We ran EAM (force field) on Ta₂W₂Cu (space group I4/mmm) and found that its volume per atom is 15.9 A^3/atom. When tetragonal tungstic oxide (space group P4/ncc) (biaxial ε∥ = -1%, (001) plane) is calculated with HISS, the volume per atom is 13.3 A^3/atom. In the lab, unstrained WO3 (P4/ncc) shows a volume of 13.74 Å³/atom (diffraction).